Simulation summary

| crystal | symmetry | system | functional | remark | result | observed |
|---|---|---|---|---|---|---|
| BaCd2Al | Cmcm | on the lattice of BaZn2Al | r2SCAN | - | DOS within ~0.2 eV of E$_{F}$ 0.437 states/eV per atom | - |
| orthorhombic CS$_{2}$ | #62 | at 1.5 GPa | rVV10 | - | theoretical lowest direct band-gap energy E$_{dir}$ 2.445 eV | - |
| monoclinic Ag$_{2}$CuS$_{2}$ | #14 | at 16 GPa | PBEsol | - | volume 14 Å3/atom | - |
| tetragonal AgAl$_{6}$Sn | #123 | - | r2SCAN | - | volume 17 Å3/atom | - |
| orthorhombic BaCa$_{3}$Te$_{4}$ | #65 | - | HSE06 | - | theoretical lowest direct band-gap energy E$_{dir}$ 2.276 eV; G$_{Hill}$ 22.47 GPa; Young's modulus (Voigt–Reuss–Hill average) 55.96 GPa; Poisson's ratio (Hill) 0.245; longitudinal wave velocity of the polycrystalline aggregate 3.839 km s⁻¹; polycrystalline transverse sound velocity 2.230 km s⁻¹ | - |
| rhombohedral Co$_{2}$Ni$_{2}$Pt$_{3}$ | #160 | - | PBEsol | - | volume 13 Å3/atom | - |
| 1T-Se$_{2}$Ti | - | at 0.5 GPa | PBEsol+DMFT | - | maximum dynamically screened moment of a d shell in the paramagnetic state 0.051 μB; largest unscreened (instantaneous) d-shell local moment 1.472 μB; m*/m$_{band}$ 1.092 | - |
| tetragonal BrCl$_{5}$Cs$_{2}$Ru | #107 | -1.5% uniaxial strain along [100] | PBEsol | - | net magnetization 0.2 Bohr magnetons per atom | - |
| LiNbO3-type GeO$_{3}$Zn | - | - | r2SCAN | - | a 5.026 Å; c lattice constant 13.07 Å; crystallographic density D$_{x}$ 6.482 g/cm³; mean nearest-neighbor separation 1.897 Å | - |
| Gd3S2F4 | I4/mmm | -3% uniaxial strain along [001] | r2SCAN | - | net magnetization 2.3 Bohr magnetons per atom | - |
| tetragonal CoCr | #123 | - | mBEEF | - | DOS within ~0.2 eV of E$_{F}$ 0.630 states/eV per atom; average v$_{F}$ 4.788 10⁵ m/s | - |
| triclinic C$_{2}$H$_{7}$N$_{3}$O$_{2}$ | #2 | - | r2SCAN+rVV10 | - | volume 8 Å3/atom | volume = 7.98 Å³/atom (293 K, diffraction) |
| cubic Nb$_{15}$Ti | #221 | +1.6% biaxial strain in the (110) plane | PBEsol | - | volume 18 Å3/atom | - |
| cubic OSnZn$_{3}$ | #221 | - | optB88-vdW | - | volume 16 Å3/atom | - |
| AlB2-type CrB2 | P6/mmm | - | LDA | - | incompressibility 324 GPa | bulk modulus = 240.2 GPa (single crystal, 300 K, rectangular parallelepiped resonance) |
| tetragonal C$_{2}$FeY | #129 | on the lattice of LuFeC2 | rVV10 | - | DOS within ~0.2 eV of E$_{F}$ 0.508 states/eV per atom; spin polarization near the Fermi level -49.33 %; largest local magnetic moment (spin contribution) 1.011 μB; magnetocrystalline anisotropy energy (positive for an easy axis) 0.020 meV per atom; magneto-crystalline anisotropy energy (MAE) per volume (positive values favour an easy axis) 0.282 MJ/m³; orbital moment m$_{orb}$ of the most strongly magnetic element 0.028 μB | - |
| PbZn3SSe3 | Pmm2 | - | MN12-SX | - | theoretical lowest direct band-gap energy E$_{dir}$ 2.112 eV | - |
| trigonal AlAsIn$_{2}$P$_{2}$ | #156 | -0.8% biaxial strain in the (0001) plane | LAK | - | directionally averaged hole effective mass (harmonic mean) 0.274 mₑ | - |
| rhombohedral COS | #160 | +1% biaxial strain in the (10-10) plane | rev-vdW-DF2 | doubtful | average electron effective mass 1.94 mₑ | - |
| monoclinic Ge$_{3}$Si$_{2}$Sn$_{3}$ | #8 | +1.5% biaxial strain in the (001) plane, other dimensions held | LDA | - | theoretical band gap E$_{g}$ 0.0 eV | - |
| monoclinic Cu$_{7}$NaO$_{4}$ | #12 | - | rSCAN | - | theoretical band gap E$_{g}$ 1.1 eV | - |
| rhombohedral CrGaIrRu | #160 | -1% uniaxial strain along [1-100] | r2SCAN | doubtful: the result may have an error that comes from the set-up or the analysis | largest local magnetic moment (spin contribution) 2.399 μB | - |
| H6VO3F3 | R3m | at 6 GPa | PBEsol | - | volume change -15.93 % | - |
| Mn3WO6 | R-3 | - | GW (G₀W₀@r2SCAN) | not the ground state | median of the optical transition energies 7.000 eV | - |